Computed values

Task: estimate the PBEsol result for InY$_{5}$N$_{6}$ (space group P2/m).
Answer: density 6.341 g/cm³, mean distance to the nearest neighbour 2.392 Å, lattice constant a 5.917 Å, lattice constant b 3.419 Å, lattice constant c 8.328 Å and β of the conventional cell 90.59 °

Q: What does PBE+D3(BJ) give for VS$_{2}$ (space group P6$_{3}$/mmc)?
A: The density is 4.000 g/cm³, the mean distance to the nearest neighbour is 2.336 Å, the lattice constant a is 3.142 Å, the lattice constant c is 11.18 Å and the mean distance from the V site to its 6 nearest neighbours is 2.336 Å.

Q: What does PBEsol give for Al$_{2}$Ga$_{3}$P$_{3}$Sb$_{2}$ (space group R3m)?
A: The density is 4.230 g/cm³, the mean distance to the nearest neighbour is 2.417 Å, the lattice constant a is 4.044 Å, the lattice constant c is 49.86 Å and the mean distance from the P site to its 4 nearest neighbours is 2.419 Å.

Task: estimate the PBE+D3(BJ) result for WSnTiSe$_{6}$ (space group Cm).
Answer: density 6.941 g/cm³, mean distance to the nearest neighbour 2.569 Å, lattice constant a 19.13 Å, lattice constant b 3.462 Å, lattice constant c 5.958 Å and β of the conventional cell 91.70 °

Q: What does PBEsol give for ordered Sn$_{0.5}$Si$_{0.5}$Sb (space group P4/mmm)?
A: The density is 6.956 g/cm³, the mean distance to the nearest neighbour is 3.041 Å, the lattice constant a is 3.467 Å, the lattice constant c is 7.750 Å and the mean distance from the Sn site to its 8 nearest neighbours is 3.319 Å.

Q: What does PBEsol give for Ti$_{2}$SrBaO$_{6}$ (space group P4/mmm)?
A: The density is 5.654 g/cm³, the mean distance to the nearest neighbour is 2.121 Å, the lattice constant a is 3.941 Å, the lattice constant c is 7.877 Å and the mean distance from the Ti site to its 6 nearest neighbours is 1.970 Å.

Task: estimate the PBEsol result for YGe2NbO8 (space group I-4).
Answer: density 5.971 g/cm³, mean distance to the nearest neighbour 1.851 Å, lattice constant a 4.868 Å and lattice constant c 10.68 Å

Task: estimate the PBEsol result for HfSiO4 (space group I41/amd).
Answer: density 6.953 g/cm³, mean distance to the nearest neighbour 1.711 Å, lattice constant a 6.582 Å, lattice constant c 5.966 Å and mean distance from the Hf site to its 8 nearest neighbours 2.184 Å
In the lab, it shows a density of 7 g/cm³ (tetragonal, 298 K) and a = 6.572, c = 5.963 Å (zircon-type tetragonal, earlier structure determination).

Task: estimate the PBE+D3(BJ) result for WZrSe$_{2}$S$_{2}$ (space group P3m1).
Answer: density 6.675 g/cm³, mean distance to the nearest neighbour 2.527 Å, lattice constant a 3.395 Å, lattice constant c 12.39 Å and mean distance from the Zr site to its 6 nearest neighbours 2.590 Å

Task: estimate the PBE result for Ge$_{2}$InNbO$_{6}$ (space group Amm2).
Answer: density 5.047 g/cm³, mean distance to the nearest neighbour 1.935 Å, lattice constant a 7.930 Å, lattice constant b 6.051 Å, lattice constant c 6.156 Å and mean distance from the Ge site to its 3 nearest neighbours 2.031 Å

Q: What does PBE give for C$_{2}$Si$_{5}$ (space group Imma)?
A: The density is 2.045 g/cm³, the mean distance to the nearest neighbour is 1.884 Å, the lattice constant a is 3.904 Å, the lattice constant b is 24.01 Å, the lattice constant c is 5.700 Å and the mean distance from the C site to its 4 nearest neighbours is 2.333 Å.

Q: What does PBE give for GaN (space group P6$_{3}$/mmc)?
A: The density is 6.974 g/cm³, the mean distance to the nearest neighbour is 2.153 Å, the lattice constant a is 3.006 Å, the lattice constant c is 5.097 Å and the shortest distance from Ga to another atom is 2.153 Å.
As measured, GaN (wurtzite, P63mc) has a density of 6.15 g/cm³.

Q: What does PBE give for NbTiTa$_{2}$O$_{8}$ (space group Imm2)?
A: The density is 7.421 g/cm³, the mean distance to the nearest neighbour is 2.017 Å, the lattice constant a is 6.828 Å, the lattice constant b is 6.905 Å, the lattice constant c is 5.986 Å and the mean distance from the Nb site to its 6 nearest neighbours is 2.078 Å.

Task: estimate the PBEsol result for In$_{2}$CaLi (space group F$\bar{4}$3m).
Answer: density 4.955 g/cm³, mean distance to the nearest neighbour 3.111 Å, lattice constant a 7.185 Å and mean distance from the Ca site to its 8 nearest neighbours 3.111 Å

Q: What does PBE give for Ru$_{4}$Ge$_{3}$Pb (space group R3)?
A: The density is 10.87 g/cm³, the mean distance to the nearest neighbour is 2.522 Å, the lattice constant a is 6.998 Å, the lattice constant c is 8.963 Å and the mean distance from the Pb site to its 4 nearest neighbours is 2.666 Å.

Task: estimate the LDA result for ZrGe$_{2}$SiSe$_{8}$ (space group C2/m).
Answer: density 5.656 g/cm³, mean distance to the nearest neighbour 2.466 Å, lattice constant a 11.60 Å, lattice constant b 7.765 Å, lattice constant c 5.844 Å and β of the conventional cell 90.42 °